1. Cu3Sn in P63/mmc, hexagonal: r2SCAN calculated band gap Eg 0.0 eV [expt.: Cu3Sn (Cmcm): band gap 0 eV (metallic, no gap)]
2. PbVO3 in P4mm, -0.8% biaxial strain in the (110) plane: r2SCAN calculated band gap Eg 0.3 eV
3. LaScAl2O6 in Imm2: PBEsol calculated band gap Eg 3.7 eV
4. ordered RuSn0.25Si0.75 in R3, rhombohedral: r2SCAN+rVV10 (remark: doubtful: the gap is so narrow that the bands may be crossed or inverted) calculated band gap Eg 0.1 eV
5. WTeMo2O12 in I4mm, tetragonal, biaxial ε∥ = +1%, (001) plane: PBE calculated band gap Eg 0.9 eV
6. CdGeS2 in I4/mcm, tetragonal, using the CdSnS2 cell parameters: LAK calculated band gap Eg 0.0 eV
7. SiGe2N4 in I-42d, tetragonal, biaxial ε∥ = -1.5%, (001) plane: LDA (VWN) calculated band gap Eg 2.8 eV
8. GaAlAsSb in R3m: SCAN calculated band gap Eg 0.7 eV
9. CaH2O2 in P-3m1, +1.5% biaxial strain in the (0001) plane: GW (G₀W₀@PBE) calculated band gap Eg 6.7 eV
10. WRuIrCo in Pmmm, +1.5% uniaxial strain along [100], other dimensions held: PBEsol calculated band gap Eg 0.0 eV
11. Au2AgIn3Sn6 in Cm, monoclinic: PBE calculated band gap Eg 0.0 eV
12. indium orthoniobate (InNbO4) in P-4m2, tetragonal, under 6 GPa: PBE0@PBE calculated band gap Eg 4.7 eV
13. SnWO5 in Cc, monoclinic: HSE06@PBE calculated band gap Eg 3.5 eV
14. CaZn3O4 in R3m, rhombohedral: HSE06+D4 calculated band gap Eg 2.7 eV
15. hexagonal boron nitride, initial structure: P63/mmc: HSE06 calculated band gap Eg 4.8 eV [expt.: band gap 6.0 eV (hexagonal)]
16. Ge2SiC in P3m1, trigonal, under 8 GPa: GFN1-xTB (tight binding) calculated band gap Eg 0.0 eV